[HSE06@PBE] wurtzite BP [P63mc]: calculated Eg = 1.67 eV [expt.: BP (zincblende, F-43m): band gap 2.1 eV (300 K)]
[rev-vdW-DF2] Sb₂Ge₃O₉ [P6₃/m, No. 176]: calculated Eg = 2.92 eV
[HSE06@PBE] AlAs (aluminum arsenide), (110) facet, 10.0 Å slab: calculated Eg = 1.38 eV [expt.: bulk AlAs (F-43m): band gap 2.16 eV (approximate)]
[HSE06] GaAs (gallium arsenide): calculated Eg = 1.29 eV [expt.: band gap 1.43 eV (sphalerite, at Γ)]
[LDA] Cd₃Zn₃TeS₂Se₃ [P31m, No. 157], (101̄0) facet, 12.6 Å slab: calculated Eg = 1.53 eV
[HSE06@PBE] ZnSe (zinc selenide), (110) facet, 8.1 Å slab: calculated Eg = 2.76 eV [expt.: bulk ZnSe (cubic, F-43m): band gap 2.8 eV]
[LDA] Ag₂Ni₃Sn₂ [Cm, No. 8]: calculated Eg = 0.00 eV
[LDA (VWN)] diamond cubic Si [Fd-3m], (111) surface, 15.7 Å film, hydrogen-capped: calculated Eg = 0.79 eV [expt.: bulk Si (diamond cubic, Fd-3m): band gap 1.1 eV]
[HSE06] ordered Hf₀.₅Zr₀.₅O₂ [P2₁/m, No. 11], (010) facet, 3.6 Å slab: calculated Eg = 5.16 eV
[HSE03] TiO, (10-11) film, about 7 Å thick: calculated Eg = 0.00 eV
[PBE] ordered W₀.₅Mo₀.₅O₃ [Pm, No. 6], isolated sheet, 2 ML: calculated Eg = 0.56 eV
[AM05] SrCo₂As₂ [I4/mmm, No. 139], (101) facet, 3.8 Å slab: calculated Eg = 0.00 eV
[HSE06] Mg4ZnO5, (100) film, about 9 Å thick ({211} on the underlying cubic axes): calculated Eg = 1.21 eV
[HSE06] Si₃GeSn₂ [Imm2, No. 44], (100) facet, H-terminated 4.2 Å slab: calculated Eg = 2.06 eV
[r2SCAN+rVV10] Al₂Cu [C2/m, No. 12], (001) facet, 9.0 Å slab: calculated Eg = 0.00 eV [expt.: bulk Al2Cu (Al2Cu type, I4/mcm): band gap 0 eV (a metal, no gap)]
[PBE] LiCuPb [P63/mmc], (11-20) surface, 4.7 Å film: calculated Eg = 0.00 eV
[TPSS] BiSbSe2Te [R-3m], sheet, 3 layers: calculated Eg = 0.49 eV [expt.: bulk BiSbSe2Te (phase not stated): band gap 0.3 eV (single crystal, approximate, bulk gap of topological insulator)]
[HSE06@PBE] ZnTe, (10-10) film, about 11 Å thick: calculated Eg = 2.56 eV
[HSEsol] rock-salt SnTe [Fm-3m], (001) surface, 12.6 Å film: calculated Eg = 0.58 eV [expt.: bulk SnTe (NaCl type, Fm-3m): band gap 0.3 eV]
[HSE06] InGaAl₃As₅ [R3m, No. 160], (112̄0) facet, 4.1 Å slab: calculated Eg = 2.47 eV
[PBE+D3] lonsdaleite (C) [P63/mmc], (10-11) surface, 12.5 Å film, hydrogen-capped: calculated Eg = 2.21 eV [expt.: bulk C (phase not stated): band gap 5.4 eV]
[HSE06@PBE] AlBN2 [R3m]: calculated Eg = 4.47 eV
[PBEsol] PbSnS₂ [Amm2, No. 38], (010) facet, 10.2 Å slab: calculated Eg = 0.83 eV [expt.: bulk PbSnS2 (Pnma): optical gap 1.05 eV]
[GLLB-SC] In2SeS, sheet: calculated Eg = 3.18 eV
[PBE] BaN2 [C2/c], (010) surface, 8.7 Å film: calculated Eg = 0.00 eV
[HSE06@PBE] Sn3ZnO4 [Amm2]: calculated Eg = 1.34 eV
[LDA] MoRuSi [F4̄3m, No. 216], (110) facet, 4.1 Å slab: calculated Eg = 0.00 eV
[HSE06] LiH (lithium hydride) [Fm3̄m, No. 225], (110) facet, 5.6 Å slab: calculated Eg = 4.22 eV
[PBE] galena (lead sulfide) [Fm3̄m, No. 225]: calculated Eg = 0.50 eV [expt.: band gap 0.41 eV (cubic, 298 K)]
[HSE06@PBE] CdI2-type magnesium iodide [P3̄m1, No. 164], isolated sheet, layer number N = 1: calculated Eg = 4.61 eV
[revPBE] hcp copper [P6₃/mmc, No. 194], (0001) facet, 6.4 Å slab: calculated Eg = 0.00 eV [expt.: bulk Cu (Fm-3m): band gap 0 eV (a metal, no gap)]
[PBE0] ordered Hf₀.₂₅Ti₀.₇₅O₂ [I4̄2m, No. 121]: calculated Eg = 4.72 eV